Simulation summary

crystal; space group; case; theory; remark; calculated energy gap [eV]; lab value
manganese ditelluride; P3̄m1; -; BEEF-vdW; -; 0.00; -
TaWMoC₃; R3; -; DFT-HSE06; -; 0.00; -
fluorite-type iron disilicide; -; (001) plane strained biaxially by +1.2%; MS-PBEl; -; 0.00; unstrained FeSi2 (beta (orthorhombic), Cmce): band gap 0.81 eV (single crystal, 4 K, optical transmission)
silver thioaluminate; P6₃/mmc; -; PBE0; -; 3.33; AgAlS2 (I-42d): band gap 3.13 eV (single crystal, room-temperature gap)
Pb₂Fe₂OS₂F₂; I4/mmm; at 2 GPa; MS0; -; 0.00; -
Ag₂Sc₄BiAsSe₄; C222; -; DD-RSH-CAM; -; 2.31; -
SnHfO₃; R3m; -; rev-vdW-DF2; -; 2.81; -
Pt₂CuGa; I4/mmm; -; HSE12s; -; 0.00; -
La2CoNiS6; R-3; -; optB88-vdW; -; 0.00; -
Pd₂Cl₅F₃; Cm; (001) in-plane biaxial strain of -3.6%, no out-of-plane cell relaxation; DFT (LDA); doubtful: the gap is so narrow that the bands may be crossed or inverted; 0.04; -
BaPb₂S₃; P3̄m1; -; PBE0; -; 2.37; -
Ba₂TiSnS₆; Fm3̄m; -; v2-sregTM; -; 0.00; -
β-moly disilicide; P6₂22; -; AM05; doubtful: the gap is so narrow that the bands may be crossed or inverted; 0.03; -
β-cristobalite-type germanium(IV) oxide; I4̄2d; uniaxial [001] strain of +2.4%, laterally clamped; DD-RSH-CAM; -; 8.65; unstrained GeO2 (amorphous): optical gap 5.6 eV (absorption edge, fused glass)
Sr₂TiNbO₆; I4/m; +2% [110] uniaxial strain; DFT-HSE06; -; 0.00; -
PdNiTe₄; P2/m; sheared by +6.75% between the [001] and [010] axes; N12-SX; -; 0.00; -
ordered Rb₀.₅Cs₀.₂₅K₀.₂₅AgS; C2/m; (100) plane strained biaxially by +2%; GW (G0W0 from r2SCAN); -; 1.30; -
Sc2InAlN4; C2/m; -2.4% uniaxial strain along [100], other dimensions held; BEEF-vdW; -; 1.61; -
CaPbSe₂; R3̄m; -; DFT-HSE06; -; 2.02; -
SrAg₂GaGe; I4mm; -; HISS; -; 0.00; -
Cs₂SrF₄; I4/mmm; (001) plane strained biaxially by -1%; DFT-HSE06; -; 7.66; -
ZrIrP; F4̄3m; -; DFT-HSE06; -; 1.60; -
SnCdSe₂; Pmmn; -; sX-LDA; -; 0.25; -
ordered Sc₁.₅Ga₀.₅YN₃; P3m1; in the unit cell of Sc₃In₂GaN₆; DFT-r2SCAN; -; 2.30; -
SrNbNO₂; P4mm; -; DFT (LDA); -; 1.38; SrNbNO2 (alloy, I4/mcm): band gap 1.9 eV (optical absorption edge)
Mg₃Zn₃S₄Te₂; P3m1; -; r2SCANh; -; 1.22; -
LaPt3Al2; P6/mmm; +4.5% shear strain between [0001] and [11-20]; DFT-HSE06; -; 0.00; -
Co₂GaGe; Fm3̄m; (001) plane strained biaxially by +1.5%; PBEsol+DMFT; -; 0.00; -
Ba₂SrPbSe₄; P2/m; -; AM05; -; 2.16; -
K₄CdAs₂; R3̄m; in the unit cell of K₄CdP₂; DFT-HSE06; -; 1.38; -
LiAgCl₂; I4̄2d; -; DFT-PBEsol; -; 2.48; -
ordered In₀.₂Ga₀.₈P; Imm2; in the unit cell of InGa₄As₅; LC-ωPBE; -; 5.92; -